DFT results

A two-dimensional structure of ordered W0.5Mo0.5SeTe (Pmn21) (2 layers) was studied in r2SCAN+D3(BJ), where its average nearest-neighbor distance ⟨d_NN⟩ equals 2.614 Å, its separation of the outermost nuclei along the surface normal equals 10.73 Å and its mean interlayer d-spacing equals 6.809 Å.
A two-dimensional structure of alpha-germanium(II) selenide (2 layers) was studied in rev-vdW-DF2, where its average nearest-neighbor distance ⟨d_NN⟩ equals 2.559 Å, its separation of the outermost nuclei along the surface normal equals 8.146 Å and its mean interlayer d-spacing equals 5.546 Å.
The (010) surface of MoP2 (Cmc21) (11.1 Å film) was studied in LDA, where its density of electronic states g(E) within roughly 0.2 eV on either side of the Fermi level equals 0.248 states/eV per atom.
Within HSE06, a Se_I center (site 2 of 2) in beta-bismuth(I) iodide (1 in 12) is found to have a calculated widest DOS gap near the Fermi level E_F of 0.557 eV, a calculated energy separation between the highest filled and lowest empty states of 0.000 eV and a largest atomic spin magnetic moment of 0.156 Bohr magnetons. Measurements on undoped BiI (C2/m) find a band gap of 0.09 eV (ARPES).
Within PBE, a H_i[0] center in aluminium nitride (36-atom cell, Al-rich) is found to have an energy of formation of 2.86 eV.
Within PBE, rock-salt zinc monoxide(0 0 1) (Fm-3m) (8.5 Å film) is found to have an ionization potential of 5.24 eV. As measured, ZnO (P63mc) has an ionisation energy of 7.7 eV (hole-blocking layer, quoted as HOMO level).
Within r2SCAN, Si5CGe4(11-20) (R3m) (5.6 Å film) is found to have a work function of 4.92 eV.
A two-dimensional structure of ordered GaTe0.5Se0.5 (R3m) (1 layer) was studied in PBEsol+D3 (remark: doubtful), where its ionization potential equals 5.07 eV.
Within PBE, ordered Sc0.4In0.2Al0.2Ga0.2N (C2/m) (remark: doubtful: it includes the strain energy of another functional's geometry) is found to have an E_form of -0.88 eV atom⁻¹.
Bi substituting for Mg in perovskite KMgF3 (Pm-3m) (25% Bi) was studied in PBEsol, where its net magnetic moment of the simulation cell (spin only) equals 1 Bohr magnetons.
The (100) surface of TiNbGeSi3 (C2) (8.4 Å film) was studied in PBEsol, where its density of electronic states g(E) within roughly 0.2 eV on either side of the Fermi level equals 0.568 states/eV per atom.
Mo substituting for Bi in K2BiNbO6 (Fm-3m) (1 in 4) was studied in r2SCAN, where its substitutional energy equals -5.71 eV.
A C_N center (site 3 of 4) in Sc5InN6 (P2/m) (1 in 12) was studied in PBE, where its lattice parameter along the a axis equals 5.585 Å, its unit-cell parameter b equals 3.232 Å, its unit-cell edge length c equals 7.912 Å, its avg. dopant–NN distance (6 neighbors) equals 2.295 Å and its change in cell volume per atom equals 0.935 %.
A H_i[0] center in germanium carbide (Imm2) (30-atom cell) was studied in r2SCAN, where its density of electronic states g(E) within roughly 0.4 eV on either side of the Fermi level equals 0.247 states/eV per atom.
Within LDA, the (010) surface of IrPtGeSi (Pmn21) (11.0 Å film) is found to have a density of electronic states g(E) within roughly 0.2 eV on either side of the Fermi level of 0.559 states/eV per atom.
Within WC, a neutral Cd vacancy (site 3 of 6) in Cd3SSe2 (P3m1) (36-atom cell) (remark: doubtful: the moment doesn't fit the electron count, so bands are partly filled on this k-mesh) is found to have a net magnetic moment of the simulation cell (spin only) of 1.465 Bohr magnetons and a largest atomic spin magnetic moment of 0.243 Bohr magnetons.
Na2ZnGeO4 (C2/m) was studied in PBE, where its Debye temperature Θ_D from the average sound velocity equals 539.6 K.
Ca2NI (R-3m) was studied in r2SCAN (remark: doubtful: it includes the strain energy of another functional's geometry), where its E_form equals -1.44 eV atom⁻¹.
AlGa2P2As (Imm2) was studied in PBE, where its lattice parameter along the a axis equals 3.946 Å, its unit-cell parameter b equals 3.947 Å and its unit-cell edge length c equals 16.75 Å.
α-hafnium metal was studied in PET-OMAD-S (machine-learned potential), where its cell volume per atom equals 21.7 Å³ per atom. As measured, Hf (P63/mmc) has a volume of 22.38 Å³/atom (diffraction).
Within LDA, ordered Hf0.75Zr0.25SeTe (Cm) is found to have a density of electronic states g(E) within roughly 0.4 eV on either side of the Fermi level of 0.239 states/eV per atom.
Within PBE+D3(BJ), rock-salt barium monosulfide(1 1 0) (Fm-3m) (13.7 Å film) is found to have an ionization potential of 3.85 eV. In experiments on BaS (cubic, Fm-3m), the ionisation energy is 4.9 eV (298 K, photoelectric threshold).
Within PBEsol, NbCrGe(10-10) (P-62m) (5.8 Å film) (remark: doubtful) is found to have a surface energy σ of 2.78 J m⁻².
Within r2SCAN+SOC, a v_Zr[0] center in HfZrCN (P4/mmm) (32-atom cell) is found to have a density of electronic states g(E) within roughly 0.4 eV on either side of the Fermi level of 0.203 states/eV per atom.